Simulation summary

We ran HSE06 on Au$_{3}$Ag$_{5}$ [#10] and found that its bulk modulus K is 108 GPa.

When Cd$_{3}$Cr [#221] is calculated with WC (remark: not the ground state), the bulk modulus K is 75 GPa.

When C40 niobium disilicide is calculated with r²SCAN, the bulk modulus K is 184 GPa. In the lab, it shows a bulk modulus of 191.5 GPa (single crystal, resonant ultrasound spectroscopy).

We ran r²SCAN on GaZn$_{5}$Mn$_{2}$ [#55] and found that its bulk modulus K is 102 GPa.